First-principles data

Ca₄PBr₅ (space group C2/m, #12) was studied in r2SCAN+SOC (remark: doubtful: it includes the strain energy of another functional's geometry), where its energy of formation equals -2.22 eV/atom.
Within r2SCAN+rVV10, the Au_Mg defect (5-fold site) in Mg₃BN₃ (space group P4/mmm, #123) (1 out of 24) (remark: doubtful) is found to have a net spin moment of the cell of 1 μB.
The (101̄0) facet of PdNiF₆ (space group R3̄, #148) (film 5.7 angstroms in thickness) was studied in r2SCAN+rVV10 (remark: doubtful: it includes the strain energy of another functional's geometry), where its surface energy equals 1.30 J/m2.
Within hybrid DFT (HSE06), the (110) facet of NbWMo₃ (space group I4mm, #107) (film 4.5 angstroms in thickness) is found to have a density of states within about 0.2 eV of the Fermi level of 0.844 states/eV per atom.
Within hybrid DFT (HSE06), the (100) surface of LaRuIrB2 (space group I-4m2) (7.8 Å film) is found to have a computed band gap of 0.00 eV.
Within DFT (LDA), Na₂Li₂MgZnTe₄ (space group Cm, #8) is found to have a hole mass (harmonic mean over directions) of 0.468 m_e.
The (100) facet of Ba₄PBiO (space group I4mm, #107) (film 5.1 angstroms in thickness) was studied in HISS+SOC, where its computed smallest direct gap equals 0.782 eV.
The Re_Mn defect in NaMnO₄ (space group P2₁/c, #14) (1 out of 4) was studied in DD-RSH-CAM, where its computed widest gap near the Fermi level equals 6.025 eV and its computed gap between filled and empty levels equals 6.025 eV.
Within TM, a neutral Bi-on-Sc antisite (4-fold site) in Sc4BiS2 (space group P21/m) (28-atom cell) is found to have a density of states within about 0.4 eV of the Fermi level of 0.574 states/eV per atom.
Within DFT (LDA), the (110) facet of Ti₂CrCo (space group P4/mmm, #123) (film 8.4 angstroms in thickness) is found to have a density of states within about 0.2 eV of the Fermi level of 1.032 states/eV per atom, a spin polarisation near the Fermi level of -35.08 % and a largest spin moment on one atom of 2.788 μB.
The (100) facet of CoGe (space group Pnma, #62) (film 13.4 angstroms in thickness) was studied in hybrid DFT (HSE06), where its computed band gap equals 0.00 eV. When bulk CoGe (P213) is measured, the band gap is 0 eV (metallic, no gap).
Within vdW-DF3-opt2, the Y_Sn defect in D019 Ni₃Sn (1 out of 6) is found to have a density of states within about 0.4 eV of the Fermi level of 0.840 states/eV per atom.
The (110) facet of Ti₃FeN (space group Cmcm, #63) (film 5.7 angstroms in thickness) was studied in DFT (r2SCAN), where its surface energy equals 2.37 J/m2.
Co₂Ni (space group I4/mmm, #139) was studied in MEAM (force field), where its shear modulus (Hill average) equals 87.92 GPa, its Young's modulus (Hill average) equals 230.1 GPa, its elastic constant C11 equals 333.4 GPa, its elastic constant C12 equals 109.3 GPa, its elastic constant C13 equals 157.8 GPa and its elastic constant C33 equals 284.6 GPa.
Within hybrid DFT (HSE06), the Ta_Nb defect in NbIr₂Rh (space group P4/mmm, #123) (doped with 12.5% tantalum) is found to have a density of states within about 0.4 eV of the Fermi level of 0.292 states/eV per atom.
Within DFT (r2SCAN), the (112̄0) facet of W₂RuIr₄Cu (space group P3m1, #156) (film 6.8 angstroms in thickness) is found to have a surface energy of 3.16 J/m2.
The (110) facet of Mg₄Sc₃Ag (space group P4/mmm, #123) (film 9.8 angstroms in thickness) was studied in HISS (remark: doubtful: it includes the strain energy of another functional's geometry), where its surface energy equals 1.09 J/m2.
Fe₆Co₃Pt₂Ni (space group P4mm, #99) was studied in MS-B86bl (remark: doubtful: it includes the strain energy of another functional's geometry), where its energy of formation equals -0.16 eV/atom.
The (11-20) surface of AgSn2Sb (space group R-3m) (4.2 Å film) was studied in DFT (LDA), where its work function equals 4.75 eV.
Within DFT (r2SCAN), a (001) film of Y₅InTe₄ (ca. 9 Å thick, in the ordered crystal's own setting, outermost In sites occupied by Ga) is found to have a work function of 3.05 eV.
Mn₂Ga₂Se₅ (space group P3̄m1, #164) was studied in rVV10 (remark: not the ground state), where its lowest optical phonon at the zone centre (negative if imaginary) equals 28.56 cm⁻¹.
Cu substituting for Sn in LiNbO3-type ZnSnO3 (space group R3c) (1 in 8) was studied in mBEEF, where its computed widest gap near the Fermi level equals 1.144 eV and its computed gap between filled and empty levels equals 0.000 eV. When undoped ZnSnO3 (R3c) is measured, the band gap is 3.4 eV.
The In_Sn defect in MgMnSn (space group P4/nmm, #129) (1 out of 8) was studied in DFT (r2SCAN), where its lattice constant a equals 4.305 Å, its lattice constant c equals 6.872 Å, its mean distance from the doped site to its 9 nearest neighbours equals 2.919 Å and its change in volume per atom equals 0.161 %.
Within DFT (PBEsol), KMgSbBr₂Cl₄ (space group C2, #5) (remark: doubtful) is found to have a mean electron mass of 1.12 m_e.